formula; space group; case; observed; functional; remark; result
ZrCuGa5; P4/mmm, No. 123; -; -; PET-OMat-S (machine-learned potential); -; K_0 86 GPa
La3YSe6; P3m1, No. 156; -; -; LAK; doubtful: it includes the strain energy of another functional's geometry; E_f -2.14 eV atom⁻¹
K3NbO4; I4/mmm, No. 139; -; -; r²SCAN; -; wavenumber of the lowest-lying optical phonon at the Brillouin zone centre (negative if imaginary) -512.2 cm^-1
Sr2MgZnN; P4/mmm; -; -; PBEsol; -; "near-Fermi-level density of states (DOS, window half-width ≈ 0.2 eV) 0.666 states/eV per atom; polycrystalline shear modulus in the Voigt-Reuss-Hill approximation 27.82 GPa; VRH Young's modulus 69.45 GPa; c11 86.39 GPa; c12 18.56 GPa; c13 26.61 GPa"
Mg4La2AlInO2; I4/mmm; -; -; HISS; -; calculated energy gap 0.00 eV
purple plague (AuAl2); Fm-3m, No. 225; -0.5% biaxial strain in the (111) plane; -; PBEsol; -; wavenumber of the lowest-lying optical phonon at the Brillouin zone centre (negative if imaginary) 231.5 cm^-1
InAl2N3; P-3m1; +1.6% uniaxial strain along [11-20], other dimensions held; -; SG4; -; "E(ε) − E(0) 3.301 meV per atom; uniaxial normal stress (compression negative) 6.977 GPa"
La4N2S3; C2/c, No. 15; -3% uniaxial strain along [010]; -; PET-MAD-S 1.6 (machine-learned potential); -; "E(ε) − E(0) 7.009 meV per atom; uniaxial normal stress (compression negative) -3.087 GPa"
magnesium orthovanadate; Cmce, No. 64; -; optical gap = 3.85 eV (fundamental absorption boundary, optical absorption); r²SCAN; -; calculated energy gap 3.72 eV
CaHfIrAl; F-43m, No. 216; -; -; PBEsol; -; E_f -0.46 eV atom⁻¹
lithium niobite; P63/mmc, No. 194; -2% uniaxial strain along [11-20]; -; PBEsol; -; low-frequency dielectric constant 14.6
Cd2HgZn3O6; P3m1, No. 156; on the lattice of Mg2HgZn3O6; -; r²SCAN; without LO-TO splitting; highest phonon wavenumber at q = 0 (without LO–TO splitting) 667 cm^-1
La3O4At; P4/mmm; -; -; r²SCAN; -; "wavenumber of the lowest-lying optical phonon at the Brillouin zone centre (negative if imaginary) 35.52 cm^-1; average ε_∞ 4.597; n_avg (long-wavelength limit, mean over directions) 2.144; linear birefringence (e-ray index minus o-ray index) -0.167"
NaAlSnTeSe3; P1, No. 1; -; -; r²SCAN; -; mean atomic volume 31.6 Å³/atom
Ca2AuSb; Fm-3m, No. 225; -; -; PET-OMAD-S (machine-learned potential); -; E_f -0.91 eV atom⁻¹
ThCdNAs; R-3m, No. 166; +0.75% uniaxial strain along [11-20]; -; HSE06; -; wavenumber of the lowest-lying optical phonon at the Brillouin zone centre (negative if imaginary) 63.79 cm^-1
ferroelectric orthorhombic hafnium dioxide; -; +1.2% shear strain between [100] and [010]; -; PBEsol; -; "E(ε) − E(0) 0.707 meV per atom; shearing stress 1.614 GPa"
beta-lead(IV) oxide; -; -; volume = 13.88 Å³/atom (diffraction); B3LYP; -; mean atomic volume 14.5 Å³/atom
IrAlCu6; P4/mmm; -; -; PET-MAD-S 1.6 (machine-learned potential); -; wavenumber of the lowest-lying optical phonon at the Brillouin zone centre (negative if imaginary) 120.8 cm^-1
BeHg2STe2; P3m1, No. 156; -; -; r²SCAN+SOC; doubtful: it includes the strain energy of another functional's geometry; E_f -0.18 eV atom⁻¹
Rb3GaP2O8; C2/m, No. 12; -; -; MACE-MPA-0 (machine-learned potential); -; wavenumber of the lowest-lying optical phonon at the Brillouin zone centre (negative if imaginary) 58.84 cm^-1
Li2TeIBr5; Cm; +2% uniaxial strain along [100]; -; HSE06+D3; -; "longest center-to-vertex distance in the I coordination polyhedron 3.039 angstrom; strain averaged over the two transverse directions -0.508 %"
magnesium carbodiimide; I-4m2, No. 119; -; -; LDA; without LO-TO splitting; highest phonon wavenumber at q = 0 (without LO–TO splitting) 2147 cm^-1
Ga2AlP2Bi; Imm2, No. 44; on the lattice of Ga2AlP2Sb; -; HSE06; -; calculated energy gap 0.89 eV